Simulation summary

At the r²SCAN level, orthorhombic ScZr₂PdCu₂Al₃ (Amm2, No. 38) shows a λ of 0.373 and an electron mean free path (EMFP) at 300 K of 4.237 nm.
According to GGA-PBEsol, orthorhombic TiW₂C₂ (Immm, No. 71) (in the TiV₂C₂ lattice) has a λ of 0.690 and an electron mean free path (EMFP) at 300 K of 3.941 nm.
At the GGA-PBEsol level, orthorhombic Nb₃Mo₃RuIr (Pmm2, No. 25) (remark: doubtful) shows a λ of 1.337 and an electron mean free path (EMFP) at 300 K of 1.355 nm.
Experimentally, unstrained TaC (rock salt, Fm-3m) has an electron–phonon coupling constant of 0.65 (powder, by McMillan's formula, specific heat and Tc with McMillan formula). According to r²SCAN, B1 TaC (+3% uniaxial deformation along [110]) (remark: doubtful) has a λ of 1.097 and an electron mean free path (EMFP) at 300 K of 3.217 nm.